First-principles data

According to PBE, ordered Si0.5Sn0.5 (P63/mmc) has a volume of 22.9 Å³ per atom.
According to PBE, ordered GaP0.4As0.4Sb0.2 (I-4m2) has a volume of 23.9 Å³ per atom.
According to MACE-MPA-0 (machine-learned potential), PdFe (R-3m) (remark: without LO-TO splitting) has a top optical phonon of 225 cm⁻¹.
According to r2SCAN, ordered Zr0.25Ti0.75Si0.75Ge0.25 (Pm) ((001) biaxial strain, ε = +2.4%) has a density of states within about 0.2 eV of the Fermi level of 0.285 states/eV per atom, an energy relative to the unstrained cell of 14.83 meV/atom and a mean in-plane stress, positive in tension of 6.192 GPa.
According to PBEsol0, ScInO3 (R32) (-1.5% biaxial strain in the (0001) plane) has a theoretical band gap of 5.15 eV.
At the PBE level, InSn (C2/m) shows an energy of formation of 0.05 eV per atom.
As measured, MgO (Fm-3m) has a band gap of 7.83 eV. According to PBE+D3(BJ), B1 MgO has a theoretical band gap of 4.77 eV.
In the lab, unstrained MoO3 (Pnma) shows a volume of 12.69 Å³/atom (diffraction). According to r2SCAN+rVV10, MoO3-II (P21/m) (+0.8% axial strain in the [010] direction) has a volume of 12.4 Å³ per atom.
At the PET-OMat-S (machine-learned potential) level, Ba2Mn2Sb3Bi (Immm) (remark: without LO-TO splitting) shows a top optical phonon of 197 cm⁻¹.
Measurements on KCl (Fm-3m) find a band gap of 8.7 eV (single crystal, direct). According to PBE0@PBE, rock salt KCl has a theoretical smallest direct gap of 7.250 eV.
According to GFN1-xTB (tight binding), W2MoReS8 (P3m1) (remark: doubtful: it relaxed to a cell whose proportions differ from the given one's by over 8%) has a bulk modulus of 59 GPa.
According to PET-MAD-S 1.6 (machine-learned potential), YScAl4N6 (Cm) ((001) biaxial strain, ε = -0.75%) has a volume of 10.0 Å³ per atom.